DFT results

double perovskite La₂NiOsO₆; r²SCAN; bulk modulus: 170 GPa
TlTeI₃ [P1, #1]; r²SCAN; formation energy: -0.35 eV/atom
gahnite (ZnAl₂O₄); r2SCAN+U; shear modulus: 110 GPa; Young's modulus: 282 GPa; vs experimental value: shear modulus = 95.1 GPa (gahnite, Voigt-Reuss-Hill average, Brillouin scattering), Young's modulus = 282 GPa (polycrystal)
hexagonal GaTe [P6₃/mmc, #194]; HSE06+D3; formation energy: -0.39 eV/atom; vs experimental value: GaTe (C2/m): formation enthalpy = -78 kJ/mol (298 K, calorimetry)
V₃MoO₆ [R32, #155]; r2SCAN+rVV10; volume: 10.2 Å³/atom
Li₃Ti₂V₃O₁₀ [P1̄, #2]; r2SCAN+U; volume: 10.1 Å³/atom
Ti2BN [Cmcm], (101) surface; r2SCAN+rVV10; work function: 3.67 eV
Nb₂Mn₃Al [P6₃/mmc, #194]; r²SCAN; bulk modulus: 113 GPa
PtTeO₄ [C2/c, #15]; HSE; computed least direct gap: 2.05 eV
Sc5Sb4Te [Immm], (010) surface; r2SCAN+rVV10; work function: 3.93 eV
MgMo₂O₄ [Fd3̄m, #227]; r2SCAN+U; free path beyond which half of the heat is carried at 300 K by the Boltzmann equation in r2SCAN+U: 187.0 nm; share of the heat-carrying phonons' scattering that is by four-phonon collisions at 300 K by the Boltzmann equation in r2SCAN+U: 17.0 %; rise in the lattice thermal conductivity in r2SCAN+U at 300 K with one isotope of each element: 8.1 %
Cu₂HgSiTe₃Se [Cm, #8]; HSE; formation energy: -0.28 eV/atom